Calculated properties

[PBEsol] orthorhombic O₄SiTi [Pmn2₁]: conduction-band effective mass = 1.15 m0
[MACE-MPA-0 (machine-learned potential)] orthorhombic O₆Pb₂ScTa [Amm2] (remark: without LO-TO splitting): highest phonon wavenumber at q = 0 (without LO–TO splitting) = 710 1/cm [experiment: O6Pb2ScTa (Fm-3m): highest zone-centre phonon = 823 cm⁻¹ (single crystal, Raman scattering)]
[PBE] tetragonal Ga₂Mn₃N₂V₃ [P4̄m2]: electronic DOS in a window of about ±0.2 eV centered on the Fermi energy = 0.859 states/eV per atom, electron spin polarization in an energy window around E_F = -3.48 %, maximum local spin moment = 1.876 μB
[PBE] D022 Al₃Ta: elastic Debye temperature θ_D = 508.6 K
[WC] orthorhombic NiSi [Pnma]: electronic DOS in a window of about ±0.2 eV centered on the Fermi energy = 0.257 states/eV per atom
[rVV10] orthorhombic MnO₄Ti [Cmmm] (remark: doubtful: it includes the strain energy of another functional's geometry): formation energy = -2.54 eV per atom
[PET-OMat-S (machine-learned potential)] tetragonal AlAs₅Ga₄ [I4̄]: cell volume per atom = 23.8 Å^3/atom
[PET-OMAD-S (machine-learned potential)] L12 NbZn₃: shear modulus (VRH average) = 70.76 GPa, isotropic Young's modulus in the Voigt–Reuss–Hill (VRH) scheme = 180.4 GPa, elastic stiffness constant C11 = 204.4 GPa, elastic stiffness constant C12 = 97.99 GPa, elastic stiffness constant C44 = 85.65 GPa, Hill-averaged Poisson ratio = 0.275
[PBE] monoclinic CoCu₂Pt [P2/m]: electronic DOS in a window of about ±0.2 eV centered on the Fermi energy = 0.959 states/eV per atom, mean carrier speed at the Fermi energy = 2.837 10⁵ m/s, electron spin polarization in an energy window around E_F = -56.60 %, maximum local spin moment = 1.706 μB, direction-averaged Drude plasma frequency = 5.534 eV, (ρλ)_avg over directions = 8.467 10⁻¹⁶ Ω m²
[r2SCAN] PbTiN2 [P4/nmm]: cell length a = 3.889 angstrom, cell parameter along the c axis = 7.627 angstrom, theoretical density = 8.150 g cm⁻³, mean NN distance = 2.055 angstrom
[r2SCAN] orthorhombic Ge₅Si [Imm2], ε_biax = +1.5% in the (001) plane (remark: doubtful): conduction-band effective mass = 0.13 m0
[rev-vdW-DF2] tetragonal CuGe₂O₆Sn₃ [P4mm]: maximum local spin moment = 0.090 μB
[r2SCAN+rVV10] trigonal Pd₄Se₅SnTe₅ [P3m1]: cell volume per atom = 23.2 Å^3/atom
[PBEsol] Ga4As3Bi [Pmm2], at 4 GPa: longest As–neighbour distance in the first coordination sphere = 2.440 angstrom, volume strain ε_V = -5.648 %
[PBE] Cs2AgAlI6 [P4/mmm]: electronic DOS in a window of about ±0.2 eV centered on the Fermi energy = 0.125 states/eV per atom
[LDA] 2H-CSi, ε_biax = -0.5% in the (0001) plane: cell volume per atom = 10.0 Å^3/atom [experiment: unstrained CSi (P63mc): volume = 10.34 Å³/atom (diffraction)]